Computed values

At the DFT (r2SCAN) level, HfMo3N4 (space group Pm-3m) shows a density of states within about 0.2 eV of the Fermi level of 0.738 states/eV per atom. At the DFT (r2SCAN) level, hcp Al (space group P63/mmc) (+1.6% uniaxial strain along [0001]) shows a lattice constant a of 2.810 Å, a lattice constant c of 4.714 Å, a density of 2.779 g/cm³, a mean distance to the nearest neighbour of 2.810 Å, a shortest distance from Al to its first shell of neighbours of 2.810 Å and a longest distance from Al to its first shell of neighbours of 2.861 Å. Measurements on unstrained Al (cubic, Fm-3m) find a density of 2.7 g/cm³ (293 K). According to DFT (PBEsol), the Pt-Cd-Ag compound Pt3CdAg (space group P2/m, no. 10) has a formation energy of -0.13 eV per atom. At the r2SCAN+D3(BJ)-ATM level, wurtzite BeO (remark: without LO-TO splitting) shows a highest zone-center phonon frequency of 902 cm⁻¹. In the lab, BeO (P63mc) shows a highest zone-centre phonon of 1097 cm⁻¹ (bromellite, Raman). According to DFT (PBEsol), ordered BaAl2Si1.5Sn0.5 (space group P-4m2, no. 115) has a bulk modulus of 60 GPa. According to DFT (PBEsol), ordered In0.8Al0.2P0.2As0.8 (space group R3m, no. 160) (-1% uniaxial strain parallel to [11-20]) (remark: doubtful: the gap is so narrow that the bands may be crossed or inverted) has a calculated band gap of 0.07 eV. At the DFT (r2SCAN) level, the Y-Ti-Rh compound Y2TiRh3 (space group P4/mmm, no. 123) (at the lattice parameters of Sc2TiRh3) shows a resistivity times mean free path, ρλ (along c) of 8.963 10⁻¹⁶ Ω m². At the RPA@r2SCAN level, strontium calcium gallium nitride (Sr2CaGaN3) (space group P4/mmm, no. 123) shows a formation energy of -0.67 eV per atom. According to rVV10, Sb2O3 (space group P2_1/c, no. 14) (ε_biax = -2.4% in the (010) plane) has a lowest optical phonon at the zone centre (negative if imaginary) of 30.27 cm⁻¹. According to r2SCAN+D3(BJ), Ba2SCl2 (space group P-3m1, no. 164) has a mean electron effective mass of 0.65 electron masses. According to DFT (r2SCAN), ordered In0.5Al0.5P0.25Sb0.5As0.25 (space group C2, no. 5) (remark: without LO-TO splitting) has a highest zone-center phonon frequency of 383 cm⁻¹. According to hybrid DFT (HSE06), SrInFeF6 (space group P3m1) has a density of 4.745 g/cm³, a mean distance to the nearest neighbour of 2.096 Å, a lattice constant a of 5.752 Å, a lattice constant c of 4.546 Å and a mean distance from the Sr site to its 12 nearest neighbours of 2.862 Å. At the r2SCAN+D3(BJ) level, zinc nitride (ZnN6) (space group P2_1/c, no. 14) (ε_biax = +1% in the (100) plane) (remark: doubtful: the differences between the cells may be largely numerical noise or rounding; without LO-TO splitting) shows a highest zone-center phonon frequency of 2281 cm⁻¹. According to DFT (r2SCAN), vanadium boride (V3B2) (space group P4/mbm, no. 127) has a volume of 9.8 Å³ per atom. Experimentally, it has a volume of 10.02 Å³/atom (diffraction). According to DFT (r2SCAN), InAlSb2 (space group I-42d) has a volume of 32.2 Å³ per atom. According to DFT (r2SCAN), francium sodium chloride (Fr2Na3Cl5) (space group C2/m, no. 12) has an elastic Debye temperature of 163.4 K.